Simulation summary

Compound	Space group	Case	Method	Atomic volume [Å³/atom]	observed
CuMg12BS14	P1	-	r²SCANh	21.3	-
Ho3As5O12	R3	-	HSE06	14.6	-
scandium zirconium sulfide (Sc2Zr3S9)	C2/m	-	r2SCAN	23.1	-
manganese titanium nitride (MnTi2N3)	I4/mmm	-	r2SCAN	9.4	-
Mg7In2	P-31m	-	r2SCAN	22.7	-
MgSi20As24	C2/m	-	r²SCAN+rVV10	22.5	-
Ta3OsSi3	Cmcm	-	r2SCAN	15.0	-
Si15C17	Pm	-	r2SCAN	10.0	-
K7AgBiTa7O24	R3m	-	r²SCANh	12.8	-
strontium cadmium molybdenum oxide (Sr2CdMoO6)	P2_1/c	-	r2SCAN	13.6	-
Ti13Nb4O4N15	P-3m1	spin-paired calculation	r2SCAN	10.2	-
cesium zinc telluride (Cs4ZnTe5)	C2/c	-	r²SCAN+rVV10	42.1	-
Cs2KY4CuTa8O28	C2	-	HSE06	14.6	-
holmium silver oxide (Ho4Ag2O7)	C2/m	-	r2SCAN	15.6	-
MnRhPdIn	P21/m	-	r2SCAN	15.7	-
BiScO2(OH)2	Cm	-	r²SCAN+D4	12.2	-
AgBe4SbO7	P6_3mc	-	r2SCAN	8.8	-
Cs8TaNbAs2S6	P1	-	HSE06+D3	34.8	-
lithium bismuth zinc oxide (Li3BiZn2O6)	P3_112	-	r²SCAN+rVV10	9.9	-
calcium zinc antimonide (Ca2ZnSb2)	I-42d	-	r²SCAN+rVV10	27.7	-
aluminum tantalum oxide (AlTaO4)	Cmmm	-	r2SCAN	10.3	AlTaO4 (C2/m): volume = 11.73 Å³/atom (diffraction)
Cu3ZnInSnO6	C2	-	HSEsol	12.5	-
lanthanum beryllium nitride (LaBe3N3)	Pm-3n	-	r2SCAN	9.1	-
cesium gadolinium fluoride (CsGdF4)	Pmma	-	r2SCAN	19.7	-